DFT results

[PET-MAD-S 1.6 (machine-learned potential)] Li5As [R32] (remark: without LO-TO splitting): highest phonon wavenumber at q = 0 (without LO–TO splitting) = 415 cm-1
[MACE-MPA-0 (machine-learned potential)] K2SbNbO6 [#25] (remark: without LO-TO splitting): highest phonon wavenumber at q = 0 (without LO–TO splitting) = 748 cm-1
[PBEsol] Na2MnF6 [#225] (remark: without LO-TO splitting): highest phonon wavenumber at q = 0 (without LO–TO splitting) = 643 cm-1
[PBEsol] CuPt-ordered GaP0.5As0.5, +0.75% equibiaxial strain in (11-20) (remark: without LO-TO splitting): highest phonon wavenumber at q = 0 (without LO–TO splitting) = 345 cm-1
[r²SCAN] marcasite-type RuSb2 (remark: without LO-TO splitting): highest phonon wavenumber at q = 0 (without LO–TO splitting) = 244 cm-1
[PBEsol] TiWC [P3m1] (remark: without LO-TO splitting): highest phonon wavenumber at q = 0 (without LO–TO splitting) = 689 cm-1
[SevenNet-l3i5 (machine-learned potential)] TiTa3NbC5 [#160] (remark: without LO-TO splitting): highest phonon wavenumber at q = 0 (without LO–TO splitting) = 642 cm-1
[PBEsol] NiV2 [#225] (remark: without LO-TO splitting): highest phonon wavenumber at q = 0 (without LO–TO splitting) = 235 cm-1
[PET-OMat-S (machine-learned potential)] La2Mn2N3Cl3 [#187] (remark: without LO-TO splitting): highest phonon wavenumber at q = 0 (without LO–TO splitting) = 557 cm-1
[SevenNet-l3i5 (machine-learned potential)] KLaTi2O6 [#225] (remark: without LO-TO splitting): highest phonon wavenumber at q = 0 (without LO–TO splitting) = 808 cm-1
[PET-OMat-S (machine-learned potential)] YInAl2N4 [#8] (remark: without LO-TO splitting): highest phonon wavenumber at q = 0 (without LO–TO splitting) = 650 cm-1
[PBE] ordered NaBr0.75Cl0.25 [#221] (remark: without LO-TO splitting): highest phonon wavenumber at q = 0 (without LO–TO splitting) = 150 cm-1
[MACE-MPA-0 (machine-learned potential)] Nd2TiAlO6 [#123] (remark: not the ground state; without LO-TO splitting): highest phonon wavenumber at q = 0 (without LO–TO splitting) = 662 cm-1
[PET-OMAD-S (machine-learned potential)] Sn2CSi5 [Cmm2] (remark: without LO-TO splitting): highest phonon wavenumber at q = 0 (without LO–TO splitting) = 584 cm-1
[PBE] spinel Y2ZnSe4 (remark: without LO-TO splitting): highest phonon wavenumber at q = 0 (without LO–TO splitting) = 229 cm-1
[LDA] ordered Sc0.5In0.5N [#123], uniaxial strain ∥ [110]: +1% (remark: without LO-TO splitting): highest phonon wavenumber at q = 0 (without LO–TO splitting) = 532 cm-1
[PET-MAD-S 1.6 (machine-learned potential)] ordered Ga0.5Al0.5N [#160], (0001) plane strained biaxially by +3%, remaining dimensions unchanged (remark: without LO-TO splitting): highest phonon wavenumber at q = 0 (without LO–TO splitting) = 694 cm-1
[PBEsol] GeSiO4 [Cmmm], +1.5% uniaxial strain along [100], other dimensions held (remark: without LO-TO splitting): highest phonon wavenumber at q = 0 (without LO–TO splitting) = 856 cm-1
[GFN1-xTB (tight binding)] ordered InP0.5As0.5 [#115], +4.5% shear, axes [001] and [100] (remark: without LO-TO splitting): highest phonon wavenumber at q = 0 (without LO–TO splitting) = 331 cm-1
[MACE-MPA-0 (machine-learned potential)] CaCoNiP2 [#119] (remark: without LO-TO splitting): highest phonon wavenumber at q = 0 (without LO–TO splitting) = 306 cm-1
[PET-OMat-S (machine-learned potential)] rutile TiO2, -1% equibiaxial strain in (001) (remark: without LO-TO splitting): highest phonon wavenumber at q = 0 (without LO–TO splitting) = 787 cm-1; vs expt.: unstrained TiO2 (rutile, P42/mnm): highest zone-centre phonon 826 cm⁻¹ (B2g, highest Raman-active mode)
[MACE-MPA-0 (machine-learned potential)] ordered Ga0.5Al0.5P0.75Sb0.25 [#6] (remark: without LO-TO splitting): highest phonon wavenumber at q = 0 (without LO–TO splitting) = 415 cm-1
[PET-OMat-S (machine-learned potential)] Nb4ZrC2N3 [P-6m2] (remark: without LO-TO splitting): highest phonon wavenumber at q = 0 (without LO–TO splitting) = 618 cm-1
[GFN1-xTB (tight binding)] 3R-WS2, +2% equibiaxial strain in (10-10) (remark: without LO-TO splitting): highest phonon wavenumber at q = 0 (without LO–TO splitting) = 439 cm-1; vs expt.: unstrained WS2 (P63/mmc): highest zone-centre phonon 438.3 cm⁻¹ (powder, 300 K, infrared reflectance)